Calculated properties

When rhombohedral Cr3Ga2Mo3 (R32, no. 155) is calculated with PET-OMat-S (machine-learned potential), the volume is 13.7 Å³/atom. When rhombohedral CoNi3 (R-3m, no. 166) is calculated with r2SCAN meta-GGA, the DOS near EF (about ±0.2 eV) is 1.046 states/eV per atom, the Fermi velocity averaged over the Fermi surface is 3.492 10⁵ m/s, the degree of spin polarisation around EF is -73.74 % and the maximum site-projected spin moment is 1.893 μ_B. Experiment gives CoNi3 (alloy, Fm-3m) an ordered moment of 1.9 μB (for Co, neutron diffuse scattering). When trigonal ReS3SeV (P3m1, no. 156) is calculated with r2SCAN+rVV10, the DOS near EF (about ±0.2 eV) is 0.737 states/eV per atom. When Mg10AlAs (Amm2) (+1.2% uniaxial strain along [010]) is calculated with MS2, the DOS near EF (about ±0.4 eV) is 0.367 states/eV per atom. We ran r2SCAN meta-GGA on tetragonal ordered WGe0.5Si1.5 (I41md, no. 109) (-1% [001] uniaxial strain) and found that its cell parameter a is 4.595 Å, its c lattice constant is 15.62 Å, its D_calc is 10.56 g/cm3, its ⟨dNN⟩ is 2.581 Å, its shortest Si–neighbor distance in the first coordination shell is 2.546 Å and its first-shell Si bond distance (max.) is 2.670 Å. When tetragonal ordered PbS0.8Te0.2 (I4/m, no. 87) is calculated with DFT-LDA (remark: doubtful: the gap is so narrow that the bands may be crossed or inverted), the calculated bandgap is 0.02 eV. When rock-salt nickel(II) oxide ((001) plane strained biaxially by -1%) is calculated with rigid-ion Morse (force field) (remark: not the ground state), the energy relative to the unstrained structure is 2.316 meV/atom and the average in-plane stress (tensile positive) is -4.150 GPa. We ran WC on CdBe3SSe3 (R3m) and found that its calculated bandgap is 2.53 eV. When HfMo2N3 (C2/m) (+0.8% uniaxial strain along [010]) is calculated with PET-OMat-S (machine-learned potential), the volume is 10.8 Å³/atom. We ran PW91 on a 2D form of NbPdS6Ta (biaxial strain ε∥ = +2%) and found that its DOS near EF (about ±0.2 eV) is 0.121 states/eV per atom, its energy relative to the unstrained structure is 8.781 meV/atom and its mean in-plane 2D stress (positive = tensile) is 2.035 N/m. When Ruddlesden-Popper strontium orthotitanate (I4/mmm, no. 139) (at 6 GPa) is calculated with RPBE, the calculated bandgap is 2.16 eV. Experiment gives Sr2TiO4 (I4/mmm) at ambient pressure a band gap of 3.52 eV (powder, 295 K, diffuse reflectance). We ran SevenNet-0 (machine-learned potential) on monoclinic Al5Cu2NiRh2 (C2/m, no. 12) (+0.8% [010] uniaxial strain) and found that its energy relative to the unstrained structure is 0.308 meV/atom and its longitudinal stress in uniaxial tension (+) or compression (−) is 0.863 GPa.